Calculated properties

Compound, Space group, System, measured, Functional, Remark, Result
InAl4N2P3, R3m, "(11-20) surface, 5.5 Å film", -, SG4, -, computed E_gap 0.67 eV
monoclinic ordered Sn0.5Ge0.25Si0.25, "P2_1/m, No. 11", -, -, PBEsol+D3(BJ), -, computed E_gap 0.00 eV
orthorhombic UOs2Si2, "Fmmm, No. 69", "Si-site Sb, 1 of 16 replaced", -, r2SCAN meta-GGA, -, substitution energy E_sub 2.03 eV
orthorhombic KAgF3(100), "Pnma, No. 62", film 12.3 angstroms in thickness, -, AM05, -, computed E_gap 0.00 eV
trigonal Hf3Ti2Se9Te, "P3m1, No. 156", "neutral Ti-site vacancy (next to 6 Se), 45 atoms per supercell, pure elements as reference", -, PET-OMat-S (machine-learned potential), doubtful: it includes the strain energy of another functional's geometry, formation energy E_f 4.28 eV
tetragonal VCoPtPd(100), "I-4m2, No. 119", film 7.5 angstroms in thickness, -, GGA-PBEsol, doubtful, magnetic moment per atom 0.06 μ_B/atom
MgZr2In, I4/mmm, "(100) surface, 8.7 Å film", -, r2SCAN meta-GGA, -, surface energy per unit area 1.45 J m-2
CoNi2AgAl4, P4/mmm, "neutral Ni-on-Ag antisite, 32-atom cell, from the pure elements", -, r2SCAN+rVV10, -, formation energy E_f -1.32 eV
cubic InGa6AlN8, "F-43m, No. 216", "neutral interstitial N, supercell of 32 atoms", -, EV93, -, total spin magnetic moment of the cell 1 Bohr magnetons; largest local magnetic moment (spin contribution) 0.436 Bohr magnetons
monoclinic MnTiVS4, "Cm, No. 8", -, -, r2SCAN meta-GGA, doubtful, formation energy -1.32 eV per atom
tetragonal Mg2CdZn2Te5, "I-4m2, No. 119", "Mg-site Ag, 1 of 10 replaced", -, PET-MAD-S 1.6 (machine-learned potential), -, substitution energy E_sub 2.06 eV
monoclinic Pd2Ag5, "C2/m, No. 12", "neutral Pd on the Ag site (site 1 of 3), silver-rich, 28 atoms/cell", -, r2SCAN+SOC, doubtful: it includes the strain energy of another functional's geometry, formation energy E_f 0.16 eV
monoclinic CaTiGeO5, "C2/c, No. 15", "Ti-site Ta, 1 of 4 replaced", -, HSE06 hybrid DFT, -, computed largest spacing between adjacent energy levels near the Fermi level 3.671 eV; computed E_LUMO − E_HOMO 0.872 eV; total spin magnetic moment of the cell 1 Bohr magnetons; largest local magnetic moment (spin contribution) 0.536 Bohr magnetons
rhombohedral Rb3SbF6, "R3, No. 146", "Sb-site Zn, 1 of 4 replaced", -, GGA-PBEsol, -, substitution energy E_sub 0.97 eV
monoclinic Ta2W2S7Se, "Cm, No. 8", "ultrathin sheet, number of layers: 1", -, DFT-LDA, doubtful, VBM depth below vacuum 5.99 eV
orthorhombic SrAl2Se4, "Cccm, No. 66", -, -, M08-SO, -, computed largest spacing between adjacent energy levels near the Fermi level 5.495 eV; computed E_LUMO − E_HOMO 5.495 eV
pseudobrookite-type MgTi2O5, -, "Ti-site Zn, 1 of 12 replaced", -, r2SCAN meta-GGA, -, total spin magnetic moment of the cell 2 Bohr magnetons; largest local magnetic moment (spin contribution) 0.580 Bohr magnetons
tetragonal ordered CdS0.5Se0.5(110), "I-42d, No. 122", film 4.2 angstroms in thickness, -, HISS, -, electron affinity 3.47 eV
kesterite Cu2ZnSnSe4, I-4, "Sc substituting for Cu (site 1 of 2), 1 in 10", -, r2SCAN meta-GGA, -, lattice parameter a 5.748 angstrom; c-axis lattice parameter 11.52 angstrom; mean distance between the dopant and its 4 nearest neighbours 2.580 angstrom; per-atom volume change ΔV/V0 2.954 %
Ti3Ir2Pd, P4/mmm, "(110) surface, 8.1 Å film", -, GGA-PBEsol, -, mean density of states in a window of roughly ±0.2 eV centred on EF 1.035 states/eV per atom
monoclinic ordered In0.6Al0.4P, "Cm, No. 8", "neutral Al on the In site (site 2 of 3), supercell of 30 atoms", "In0.6Al0.4P (alloy, P63mc): band gap 2.23 eV (nanostructure, 300 K, photoluminescence)", GW (G₀W₀@HSE06), -, computed largest spacing between adjacent energy levels near the Fermi level 2.377 eV; computed E_LUMO − E_HOMO 2.377 eV
triclinic Re2SSe2Te, "P-1, No. 2", "Re-site Cr (next to 3 Re, 1 S, 3 Se and 2 Te), 1 of 12 replaced", -, DFT-LDA, doubtful: it includes the strain energy of another functional's geometry, substitution energy E_sub 0.15 eV
rhombohedral YZnPS, "R-3m, No. 166", -, -, r2SCAN+D3(BJ)-ATM, -, electron effective mass m* 0.38 mₑ
A15 Mo3Si, -, "Si-site Pd, dopant: Pd, 25%", -, r2SCAN+SOC, -, mean density of states in a window of roughly ±0.4 eV centred on EF 0.513 states/eV per atom
cubic LiMgPdSn(110), "F-43m, No. 216", film 6.8 angstroms in thickness, -, DFT-LDA, doubtful: it includes the strain energy of another functional's geometry, surface energy per unit area 1.05 J m-2
trigonal SrMoF6, "P312, No. 149", -, -, r2SCAN meta-GGA, -, largest local magnetic moment (spin contribution) 1.282 Bohr magnetons
hexagonal BaMnCO3F2, "P6_3/m, No. 176", "O-site H, 1 of 18 replaced", -, r2SCAN meta-GGA, -, substitution energy E_sub 5.23 eV
monoclinic Ir7NiSn3Ge, "Cm, No. 8", -, -, HSE06 hybrid DFT, -, mean density of states in a window of roughly ±0.4 eV centred on EF 0.393 states/eV per atom
InAl3Ga2Te3Se3, Cm, -, -, M08-SO, -, computed E_gap 3.81 eV
monoclinic BiSb3S2Se4, "Pm, No. 6", -, -, rVV10, -, incompressibility 33 GPa
orthorhombic CoGaGe, "Pnma, No. 62", -, -, r2SCAN meta-GGA, -, lattice parameter a 7.773 angstrom; cell length b 3.971 angstrom; c-axis lattice parameter 5.581 angstrom
hexagonal BaMo3Te3(0001), "P6_3/m, No. 176", film 11.4 angstroms in thickness, -, rMS-RPBEl, doubtful: it includes the strain energy of another functional's geometry, surface energy per unit area 0.67 J m-2